With PBE+U, we obtain for V₇TlO₁₂ in C2/m a cell volume per atom of 11.0 A^3/atom.
With GGA-PBEsol, we obtain for L12 Pt₃Al a cell volume per atom of 14.5 A^3/atom.
With PBE+D3(BJ), we obtain for TaMoS₂Se₂ in P3m1 (under biaxial strain of -0.75% in the (0001) plane) a cell volume per atom of 19.0 A^3/atom.
Calculations on Ca₂SbPS₆ in Fm3̄m with GGA-PBE yield a cell volume per atom of 22.4 A^3/atom.
With GGA-PBE, we obtain for Ba2BiNbO6 in P4/mmm (at 16 GPa) a cell volume per atom of 14.5 A^3/atom.
With DFT-LDA, we obtain for WMoS4 in P-6m2 (+3% biaxial strain in the (0001) plane) a cell volume per atom of 17.8 A^3/atom.
With r²SCAN, we obtain for PrN in Fm3̄m (remark: doubtful: the cell isn't fully relaxed) a cell volume per atom of 16.6 A^3/atom. As measured, PrN (Fm-3m) has a volume of 17.12 Å³/atom (diffraction).
Calculations on Co in Fm3̄m with GGA-PBE (remark: doubtful) yield a cell volume per atom of 10.4 A^3/atom. In the lab, Co (Fm-3m) shows a volume of 11.17 Å³/atom (diffraction).
With CHGNet 0.3.0 (machine-learned potential), we obtain for AlGaV₂Se₈ in C2 (under biaxial strain of +1.5% in the (001) plane) a cell volume per atom of 29.2 A^3/atom.
Calculations on Fe₂CoPt₃Ni₂ in Pmm2 with GGA-PBEsol yield a cell volume per atom of 12.6 A^3/atom.
Calculations on KBiHf₂O₆ in P4/mmm with r²SCAN yield a cell volume per atom of 13.6 A^3/atom.
Calculations on Zr₃Se₄Te₂ in C2/m (at 1.5 GPa) with optB88-vdW yield a cell volume per atom of 27.1 A^3/atom.
With GGA-PBE, we obtain for HfZrN2 in Pmma (-3.6% biaxial strain in the (010) plane) a cell volume per atom of 11.3 A^3/atom.
With DFT-LDA, we obtain for NbTi₃Si₂Ge₂ in Pmmm (-1% [001] uniaxial strain) a cell volume per atom of 14.9 A^3/atom.
With GGA-PBE, we obtain for Si₂GeO₆ in C222 (under biaxial strain of +1% in the (001) plane) a cell volume per atom of 15.0 A^3/atom.
Calculations on HfSnO₄ in R3̄m with SevenNet-0 (machine-learned potential) yield a cell volume per atom of 11.2 A^3/atom.
With PET-OMat-S (machine-learned potential), we obtain for AgCuCd in Imma (+0.75% uniaxial strain along [001]) a cell volume per atom of 17.5 A^3/atom.
Calculations on RbNbN₂ in R3̄m with r²SCAN yield a cell volume per atom of 14.6 A^3/atom.
With r²SCAN, we obtain for SnGe in Imm2 (+3.6% [010] uniaxial strain) a cell volume per atom of 29.4 A^3/atom.
Calculations on CsCl-type CuSc with GGA-PBE yield a cell volume per atom of 17.4 A^3/atom. In the lab, it shows a volume of 17.26 Å³/atom (diffraction).
Calculations on wurtzite SnC in P63mc (-0.75% biaxial strain in the (0001) plane) with optB88-vdW yield a cell volume per atom of 16.8 A^3/atom.
Calculations on VSiC2 in P63mc (-2.25% uniaxial strain along [1-100]) with GGA-PBEsol yield a cell volume per atom of 10.7 A^3/atom.
Calculations on Eu₃WC₇ in Cmcm with PBE+U yield a cell volume per atom of 15.4 A^3/atom.
Calculations on InAl3N4 in P3m1 (at 8 GPa) with r2SCAN+D3(BJ)-ATM yield a cell volume per atom of 11.1 A^3/atom.
With GGA-PBEsol, we obtain for Al2S2Te in I41md a cell volume per atom of 24.9 A^3/atom.
With r2SCAN+rVV10, we obtain for Mn₃Ir in P6₃/mmc (-2.25% [11̄00] uniaxial strain) a cell volume per atom of 11.2 A^3/atom.
Calculations on Ti4O5 in I4/m with GGA-PBE yield a cell volume per atom of 10.2 A^3/atom.
Calculations on Sn3MoS2Se6 in P3m1 with rev-vdW-DF2 yield a cell volume per atom of 23.2 A^3/atom.
With MACE-MPA-0 (machine-learned potential), we obtain for NaCu₂ in Fd3̄m a cell volume per atom of 16.1 A^3/atom.
Calculations on MgZn₂O₃ in C2 (C2 ordered phase, 50% dissimilar pairs) with MACE-MPA-0 (machine-learned potential) yield a cell volume per atom of 12.3 A^3/atom.
With GGA-PBE, we obtain for BiSbO₂Te₂ in Cmmm (at 4.5 GPa) a cell volume per atom of 23.1 A^3/atom.
With GGA-PBEsol, we obtain for Fe₄Co₃Pt in P4/mmm (under biaxial strain of +2% in the (100) plane) a cell volume per atom of 11.8 A^3/atom.